Computed values

Formula & Space group & Case & Theory & Result & observed \\
\hline
trigonal Al1 Cu1 Te2 & #156 & chlorine substituting for tellurium (next to 3 Al and 1 Cu), dopant: Cl, 5.56% & PBEsol & unit-cell edge length a 4.234 Å; unit-cell parameter c 6.946 Å; average distance from the impurity site to the 4 nearest atoms 2.889 Å; volumetric strain based on volume per atom 0.248 % & - \\
rhombohedral Al1 Ni1 & #166 & (11-20) surface plane, slab thickness = 6.8 Å & PBE & E_vac − E_F 4.33 eV & Al1 Ni1 (CsCl structure (B2), Pm-3m): work function = 4.81 eV ((110) face, photoemission low-energy cutoff) \\